Calculated properties

Ga<sub>2</sub>AlN<sub>3</sub> (Imm2) | r²SCAN | calculated band gap: 2.94 eV [measured: Ga2AlN3 (alloy, P63mc): band gap = 4.09 eV (film, photoluminescence peak)]
TeSeBr (P-1) | r2SCAN+rVV10 | enthalpy of formation: -0.15 eV atom⁻¹
orthorhombic LaInO3 (Pnma) | phonons at Γ and the response to a field (r2SCAN) | static dielectric constant used in AMSET: 24.5 | ħω_po: 57 meV
ordered Hf<sub>0.5</sub>Zr<sub>0.5</sub>Mo<sub>2</sub> (F-43m) | r²SCAN | enthalpy of formation: -0.15 eV atom⁻¹
Ca3MoO6 (P21/c) | r2SCAN, at 300 K with vibrations | r2SCAN volume at 300 K including vibrational effects: 12.94 Å³ per atom
Pt<sub>3</sub>AuB (P-62m) | r²SCAN | enthalpy of formation: -0.16 eV atom⁻¹
(001) NdNiSi<sub>2</sub> surface (Cmcm), spin polarisation off | r²SCAN | surface energy: 1.43 J m⁻²
Ga2GeTe (I-42d) | r2SCAN's bands fitted to HSE06's (with spin-orbit coupling) | HSE06+SOC band gap of the bands used: 1.00 eV
BaPtIn<sub>3</sub> (I4mm) | the Boltzmann equation for a metal (on r2SCAN's electron-phonon coupling, with PBEsol's spin-orbit correction) | electron mean free path λ (300 K): 7.6 nm | intrinsic (phonon-limited) resistivity ρ at 300 K: 24.43 uOhm cm | r2SCAN resistivity of a square wire of width 8 nm at 300 K, including any spin-orbit correction: 37.9 uOhm cm | Drude relaxation time at 300 K (r2SCAN, with any spin-orbit correction): 9.3 fs | maximum-to-minimum directional resistivity ratio from r2SCAN with any spin-orbit coupling correction: 1.53 | phonon-limited resistivity at 300 K along the most conductive direction (r2SCAN, with any spin-orbit correction): 21.62 uOhm cm
Y3Ni4Ga4 (Immm) | r2SCAN, quasi-harmonic to first order | average linear CTE at 300 K (r2SCAN): 13.54 ppm/°C | r2SCAN average linear TEC in the range 300–1000 K: 14.1 ppm/°C | r2SCAN-calculated mean Grüneisen constant at 300 K: 1.82 | α<sub>V</sub> B<sub>T</sub> (300 K, r²SCAN): 4.31 MPa/K
AgCuZnSiTe4 (I-4), temperature: 600, bands: hse06, carriers: holes, doping: 19 | strained cells' stresses (r2SCAN+rVV10) | longitudinal modulus used as AMSET input: 85 GPa
HfSn<sub>2</sub> (P6/mmm) | r2SCAN+rVV10 | V/N: 22.8 Å³ per atom